Computed values

We ran DFT (LDA) on CmCo2 in Fd-3m, cubic (remark: not the ground state) and found that its density of states within about 0.2 eV of the Fermi level is 1.604 states/eV per atom, its spin polarisation near the Fermi level is 27.87 % and its largest spin moment on one atom is 6.449 μB.
We ran hybrid DFT (HSE06) on Ga3PAs2 in I4/mmm, tetragonal (same cell size and shape as In3PAs2) and found that its computed band gap is 0.00 eV.
We ran hybrid DFT (HSE06) on ordered Al0.5Ga0.5N in Cmmm, orthorhombic and found that its density is 4.564 g/cm³, its mean distance to the nearest neighbour is 1.889 Å, its lattice constant a is 7.517 Å, its lattice constant b is 7.688 Å, its lattice constant c is 3.141 Å and its mean distance from Ga to its 4 nearest neighbours is 1.946 Å.
When IrSnTe in P2_1/c, monoclinic (-1.5% (001) biaxial strain) is calculated with DFT (r2SCAN), the computed smallest direct gap is 0.679 eV.
When KNaIn2Si2 in P4mm, tetragonal is calculated with DFT (LDA), the volume is 24.9 Å³/atom.
We ran HISS on Y2Mn3RuSi4 in C222 (remark: doubtful) and found that its volume is 17.3 Å³/atom.
We ran G0W0+BSE on Mg5CdTe6 in P31m, trigonal and found that its refractive index at 589 nm with excitons is 2.724.
We ran DFT (r2SCAN) on Hf6C2O in P-31m and found that its energy of formation is -1.10 eV/atom.
We ran hybrid DFT (HSE06) on ordered In0.8Ga0.2N in C2/m, monoclinic and found that its computed band gap is 1.24 eV. When In0.8Ga0.2N (alloy, P63mc) is measured, the band gap is 0.98 eV (film, 10 K, photoluminescence).
When Ca2CuO2I in R-3m, rhombohedral is calculated with M06, the computed band gap is 4.18 eV.
We ran DFT (r2SCAN) on La2Ge2Se in R-3m, rhombohedral (P = 6 GPa) and found that its density of states within about 0.2 eV of the Fermi level is 0.323 states/eV per atom.
When TiTaC in R3m is calculated with DFT (LDA), the density of states within about 0.2 eV of the Fermi level is 0.669 states/eV per atom and the mean Fermi velocity is 3.620 10⁵ m/s.